DFT results

compound; space group; system; lab value; theory; remark; calculated electronic band gap [eV]
ordered Mo0.5W0.5S2; -; atomically thin sheet; -; GFN1-xTB (tight binding); -; 1.7
ordered In0.5Ga0.5S; R3m; atomically thin sheet, 1 layer; -; HSE06@PBE; -; 2.9
ordered Si0.5Ge0.5; Iba2; (100) facet, 6.8 Å film, hydrogen-capped; Si0.5Ge0.5 (alloy, amorphous): optical gap 1.45 eV (film, hydrogenated a-Si,Ge:H, about 50 at.% Ge, glow discharge, Tauc plot); PBE; -; 0.6
YGaAlN3; P21; (100) surface, 15.3 Å film; -; HSE06@PBE; -; 3.0
Si2GeO6; C2; -; -; SCAN; -; 5.4
LiInS2; R3m; -; LiInS2 (orthorhombic, Pna21): band gap 3.57 eV (direct); HSE06@PBE; -; 2.6
Cd2PI; R3m; -; -; PBE; doubtful: the gap is so narrow that the bands may be crossed or inverted; 0.1
GaLuIn2O6; R3; -; -; SCAN; -; 2.6
wurtzite ZnO; P6_3mc; (10-10) facet, 11.2 Å film; bulk ZnO (hexagonal, P63mc): band gap 3.35 eV; PBEsol; -; 0.9
Y3Sc2GaN6; P2/m; -; -; r²SCAN; -; 0.8
baddeleyite (ZrO2); -; (001) facet, 10.4 Å film; bulk ZrO2 (P21/c): band gap 5.5 eV; HSE06@PBE; -; 5.4
B1 KF; -; -; band gap 10.9 eV; PBE; -; 5.9
Ag2CuSn; Pmn2_1; (100) facet, 4.6 Å film; -; LDA; -; 0.0
Na2CdPb; F-43m; (110) facet, 5.3 Å film; -; WC; -; 0.0
SnGe2STe2; Cm; -; -; HSE06@PBE; -; 0.9
IrAgTe4; P21/c; (010) surface, 9.9 Å film; -; LDA; -; 0.0